FeKSe2 [#15]
functional: DFT-HSE06
calculated E_g: 1.94 eV

PbBrI [F-43m], at 4 GPa
functional: GW (G0W0 from LDA)
calculated E_g: 2.99 eV

AsGa2In2Sb3 [#8], +1.5% isotropic strain within the (001) plane
functional: PBE0
calculated E_g: 0.75 eV

AlN [#187]
functional: DFT (LDA)
calculated E_g: 1.82 eV
expt.: AlN (wurtzite, P63mc): band gap = 6.28 eV (300 K)

Ba2LaO6Ru [#148], pressurized to 5 GPa
functional: HSE06@PBE
calculated E_g: 2.15 eV

GeS3SeSn [#156]
functional: r2SCAN+D3(BJ)
remark: doubtful: the gap is so narrow that the bands may be crossed or inverted
calculated E_g: 0.13 eV

HfSSe [#156], sheared by +4.5% between the [0001] and [1-100] axes
functional: HSE06@PBE
calculated E_g: 1.28 eV

Na3NbO8 [I-42m], +2% biaxial strain in the (001) plane
functional: rSCAN
calculated E_g: 3.19 eV

AgTi2 [#194], cell parameters taken from Ti2Ga
functional: DFT-PBE
calculated E_g: 0.00 eV

rock-salt InN [Fm-3m], +2.25% shear strain between [110] and [001]
functional: WC
calculated E_g: 0.00 eV
expt.: unstrained InN (P63mc): band gap = 0.7 eV (approximate)

Cs4HfI12Sn [#166]
functional: MS2
calculated E_g: 0.97 eV

Al2GaN3 [#156], +2% isotropic strain within the (0001) plane
functional: GLLB-SC
calculated E_g: 4.34 eV
expt.: Al2GaN3 (alloy, P63mc): band gap = 4.87 eV (film, optical transmittance and reflectance)